In experiments on SiC (phase not stated), the density is 3.21 g/cm³ (platelets). With DFT-PBE, we obtain for carborundum (#156) a density of 3.171 g/cm³, a mean distance to the nearest neighbour of 1.895 Å, a lattice constant a of 3.094 Å, a lattice constant c of 12.66 Å and a shortest distance from Si to another atom of 1.894 Å.
With PET-OMat-S (machine-learned potential), we obtain for NiCu₄Al₂ (#160) a volume of 12.6 Å³ per atom.
Calculations on CuSn3O4 (P4mm) (+3% biaxial strain in the (100) plane) with rev-vdW-DF2 yield a density of states within about 0.2 eV of the Fermi level of 0.223 states/eV per atom and a mean in-plane stress, positive in tension of 1.516 GPa.
With DFT-PBE, we obtain for Cd8SSeTe6 (Pmm2) a longest distance from Se to its first shell of neighbours of 2.714 Å.
With PBE+D3, we obtain for hexagonal tripotassium antimonide (remark: doubtful) a hole mass (harmonic mean over directions) of 1.454 m_e.
Calculations on antiferrodistortive strontium titanium trioxide with revTPSS yield an energy relative to the P63/mmc structure of -48.03 meV/atom.
With PET-OMAD-S (machine-learned potential), we obtain for GeSn₅ (#156) (uniaxial strain ε = -3% along [0001]) a volume of 32.3 Å³ per atom.
With DFT (LDA), we obtain for Mo4S6SeTe (Pm) (at 8 GPa) (remark: doubtful: the gap is so narrow that the bands may be crossed or inverted) a computed band gap of 0.04 eV.
With MACE-MPA-0+D3(BJ) (machine-learned potential), we obtain for Cs₃AgO (#194) an energy of formation of -0.68 eV per atom.
With DFT (LDA), we obtain for ZrTaSi2 (Pmm2) (remark: doubtful: the average over energy may be far from the value at the Fermi level itself, and can even change the other way) a density of states within about 0.2 eV of the Fermi level of 0.551 states/eV per atom.
With r2SCAN+D3(BJ), we obtain for SnZnO₂ (#6) (at 8 GPa) a longest distance from Zn to its first shell of neighbours of 2.081 Å and a change in volume of -10.10 %.
Calculations on LiAgNb₂O₆ (#146) ((0001) plane strained biaxially by +1.2%) with DFT-PBE (remark: doubtful) yield a hole mass (harmonic mean over directions) of 2.603 m_e.
With DFT-PBE, we obtain for Ga3Al3N5As (Cm) (+2% biaxial strain in the (010) plane) a volume of 13.1 Å³ per atom.
Calculations on MgZnSSe (P3m1) with DFT (LDA) yield a volume of 21.7 Å³ per atom.
Calculations on LiCa₂Mg (#225) ((001) plane strained biaxially by -0.5%) with DFT-PBEsol yield a density of states within about 0.2 eV of the Fermi level of 1.099 states/eV per atom and a mean Fermi velocity of 4.362 10⁵ m/s.
Calculations on a freestanding sheet of ZrPtS₄ (+1% in-plane uniaxial strain perpendicular to the shortest lattice vector) with DFT-PBEsol yield an energy relative to the unstrained cell of 0.479 meV/atom and a uniaxial stress, positive in tension of 0.497 N/m.
When In0.8Ga0.2As (alloy, zinc blende, F-43m) is measured, the band gap is 0.55 eV (film, 77 K, photoluminescence). Calculations on In4GaAs5 (R3m) with DFT-HSE06 yield a computed smallest direct gap of 0.368 eV.
With DFT-PBEsol, we obtain for Hf₃P₂S₃ (#189) (uniaxial ε_[112̄0] = +3.6%, ε_⊥ = 0) (remark: doubtful) an energy relative to the unstrained cell of 17.49 meV/atom.
Calculations on CoAgCu₂Al₆ (#156) (shear strain of +2.25% between the [11̄00] and [112̄0] directions) with DFT-PBEsol yield a density of states within about 0.2 eV of the Fermi level of 0.205 states/eV per atom, an energy relative to the unstrained cell of 1.349 meV/atom and a shear stress of 1.319 GPa.
With r2SCAN+rVV10, we obtain for In₂ScAlN₄ (#8) (uniaxial strain ε = +2% along [100]) a volume of 13.9 Å³ per atom.
Calculations on a sheet of TaSnSe2S2 with DFT (LDA) yield a work function of 5.46 eV.
With GFN1-xTB (tight binding), we obtain for Co3Ni2Si10 (C2/m) (+2% uniaxial strain along [010]) a volume of 14.1 Å³ per atom.
Calculations on Na₂LaYO₄ (#12) (uniaxial strain ε = -3% along [100]) with DFT-r2SCAN yield a volume of 14.6 Å³ per atom.
With PBE+D3(BJ), we obtain for diantimony tritelluride (#166) (at 6 GPa) a change in volume of -9.986 %.